Calculated properties

Y2HfTiN2O4 (C2) by r²SCAN+D3(BJ) -> mean clamped-ion dielectric constant 6.020, isotropically averaged refractive index n(λ → ∞) 2.454
triclinic Au4Se4Br3Cl (P1, triclinic) by HLE16 (remark: doubtful) -> mean clamped-ion dielectric constant 8.133, isotropically averaged refractive index n(λ → ∞) 2.852
tetragonal MgIn2SnN4 (I-42m, tetragonal) by r²SCAN+D3(BJ)-ATM (remark: doubtful) -> mean clamped-ion dielectric constant 6.944, isotropically averaged refractive index n(λ → ∞) 2.635
triclinic Au2SbAsS4 (P1, triclinic), (010) biaxial strain, ε = -3% by PBEsol (remark: doubtful) -> mean clamped-ion dielectric constant 11.67, isotropically averaged refractive index n(λ → ∞) 3.417
tetragonal Y2VAsO8 (I-4m2, tetragonal) by LDA -> mean clamped-ion dielectric constant 3.996, isotropically averaged refractive index n(λ → ∞) 1.999, Δn (ne − no) 0.179
monoclinic Pb2ZrTiO6 (Pm, monoclinic) by r²SCAN -> mean clamped-ion dielectric constant 4.743, isotropically averaged refractive index n(λ → ∞) 2.178; vs experiment: PbZr0.5Ti0.5O3 (alloy, P4mm): refractive index = 2.54 (film, ellipsometry at 633 nm); PbZr0.5Ti0.5O3 (perovskite, P4mm): electronic permittivity = 5.64 (film, spectroscopic ellipsometry)
monoclinic CsRb2Au3Br6 (C2/m, monoclinic), at the lattice parameters of CsK2Au3Br6 by r²SCAN -> mean clamped-ion dielectric constant 2.425, isotropically averaged refractive index n(λ → ∞) 1.557
CsRb4F5 (C2/m) by PBEsol -> mean clamped-ion dielectric constant 2.210, isotropically averaged refractive index n(λ → ∞) 1.487
monoclinic Ca5MgSSe5 (Cm, monoclinic) by PBEsol -> mean clamped-ion dielectric constant 5.875, isotropically averaged refractive index n(λ → ∞) 2.424
rhombohedral SrAl2SnO6 (R-3, rhombohedral) by PBEsol -> mean clamped-ion dielectric constant 3.174, isotropically averaged refractive index n(λ → ∞) 1.782, Δn (ne − no) -0.104
trigonal Cs6OTe2 (P-3m1, trigonal) by r²SCAN+D4 -> mean clamped-ion dielectric constant 4.062, isotropically averaged refractive index n(λ → ∞) 2.015, Δn (ne − no) 0.007
rhombohedral PbCd5Se6 (R3, rhombohedral) by PBEsol (remark: doubtful) -> mean clamped-ion dielectric constant 7.617, isotropically averaged refractive index n(λ → ∞) 2.760
tetragonal Zn4As2IBr (I-4, tetragonal) by r²SCAN+D3(BJ) -> mean clamped-ion dielectric constant 6.697, isotropically averaged refractive index n(λ → ∞) 2.588
NaMg2InSe4 (I-42m) by PBEsol -> mean clamped-ion dielectric constant 5.118, isotropically averaged refractive index n(λ → ∞) 2.262
rhombohedral Mg3ZnSi2O8 (R-3m, rhombohedral) by r²SCAN+D3(BJ) -> mean clamped-ion dielectric constant 3.091, isotropically averaged refractive index n(λ → ∞) 1.758, Δn (ne − no) -0.027
ZnCdInPN4 (Pc) by PBEsol (remark: doubtful) -> mean clamped-ion dielectric constant 6.279, isotropically averaged refractive index n(λ → ∞) 2.506